Computed values

According to SevenNet-0 (machine-learned potential), a 2D sheet of GeTe (-0.5% biaxial strain in its plane) has an elastic strain energy of 0.295 meV/atom and an average in-plane stress (tensile positive) of -0.202 N/m.

At the DFT-LDA level, CuInAsCl [I212121] (+1% biaxial strain in the (100) plane) shows an elastic strain energy of 0.693 meV/atom and an average in-plane stress (tensile positive) of 0.465 GPa.

According to GW (G0W0 from PBE), rhombohedral BaTiO3 [R3m] (+1.6% biaxial strain in the (10-10) plane) has a theoretical bandgap energy of 4.32 eV. Measurements on BaTiO3 (P4mm) find a band gap of 3.3 eV (n-type).

According to r2SCAN+D3(BJ), MgZnO2 [Pmc21] (+2% uniaxial strain along [100]) has a lowest q = 0 optical phonon frequency ν$_{opt}$ (minus sign if imaginary) of 102.8 cm-1.

At the rSCAN level, a 2D sheet of WS$_2$ (+1.5% uniaxial strain along a shortest lattice vector) shows an electron affinity of 4.18 eV.

According to DFT (PBE), AlScO$_3$ [I4/mcm, No. 140] has a theoretical minimum vertical band gap of 2.772 eV.

At the PBE+D3(BJ) level, PtTaSe$_4$ [P2/m, No. 10] shows a lattice parameter a of 5.739 angstrom, a lattice parameter b of 3.627 angstrom, a c of 6.246 angstrom, a theoretical density of 8.837 g/cm3, an average nearest-neighbor distance ⟨d$_{NN}$⟩ of 2.556 angstrom and a conventional unit cell angle β of 90.52 °.

According to CHGNet 0.3.0 (machine-learned potential), BiMn2AsO6 [R3] has a lowest q = 0 optical phonon frequency ν$_{opt}$ (minus sign if imaginary) of -298.7 cm-1.

At the PBE+D3(BJ) level, LaBi2 [Cmmm] (on the lattice of LaSn2) shows a DOS near E$_F$ (about ±0.2 eV) of 0.454 states/eV per atom.

At the DFT-LDA level, Nb$_2$Si$_3$C$_5$ [R3m, No. 160] (at 6 GPa) shows an average volume per atom of 11.3 Å³/atom.

According to revTPSS, NbZrO$_4$ [P$\bar{4}$m2, No. 115] (-0.75% biaxial strain in the (001) plane) has a theoretical bandgap energy of 0.00 eV.

According to DFT (PBEsol), a 2D sheet of ReMoS$_2$Se$_2$ (-1.6% biaxial strain in its plane) has a DOS near E$_F$ (about ±0.2 eV) of 0.469 states/eV per atom.

According to DFT-LDA, TiZrZn$_2$O$_6$ [R3, No. 146] (remark: doubtful: it includes the strain energy of another functional's geometry) has a formation enthalpy of -2.74 eV atom⁻¹.

According to HSEsol, Na$_3$Sb [P6$_3$/mmc, No. 194] (on the lattice of Na3As) has a theoretical bandgap energy of 1.51 eV. When Na3Sb (hexagonal, Na3As type, P63/mmc) is measured, the band gap is 1.1 eV (n-type).

According to HSE06@PBE, AlGaAg$_2$O$_4$ [C2/m, No. 12] (at 5 GPa) has a theoretical bandgap energy of 1.78 eV.

According to r2SCAN meta-GGA, GaAl3N4 [P3m1] has a CBM effective mass of 0.29 m_e.

According to PBE+D3(BJ), V$_2$Se$_3$Te [P3m1, No. 156] has an average volume per atom of 20.0 Å³/atom.

According to DFT (PBE), ZrHfSe$_4$ [Pmmn, No. 59] has a formation enthalpy of -1.05 eV atom⁻¹.

According to rSCAN, Zr6AlSb [P-6m2] (at 7.5 GPa) has an average volume per atom of 20.2 Å³/atom.

At the r2SCAN meta-GGA level, NbSiC2 [P3m1] shows an average volume per atom of 12.3 Å³/atom.

According to DFT (PBE), TiZrBa$_2$O$_6$ [Fm$\bar{3}$m, No. 225] (at 20 GPa) (remark: doubtful) has a lowest q = 0 optical phonon frequency ν$_{opt}$ (minus sign if imaginary) of 95.40 cm-1.

According to revTPSS, ZrGeSi$_2$O$_8$ [P3m1, No. 156] has a theoretical bandgap energy of 4.67 eV.

At the SevenNet-l3i5 (machine-learned potential) level, SnZn$_3$MgO$_6$ [R3m, No. 160] (+1% uniaxial strain along [1-100], other dimensions held) shows an elastic strain energy of 0.797 meV/atom and a uniaxial stress (+ tensile, − compressive) of 2.054 GPa.

According to PBE0@PBE, zinc-blende BP (+1.6% biaxial strain in the (001) plane) has a theoretical minimum vertical band gap of 4.677 eV. When BP (F-43m) is measured, the smallest direct gap is 4.25 eV (film, photo- and electroreflectance).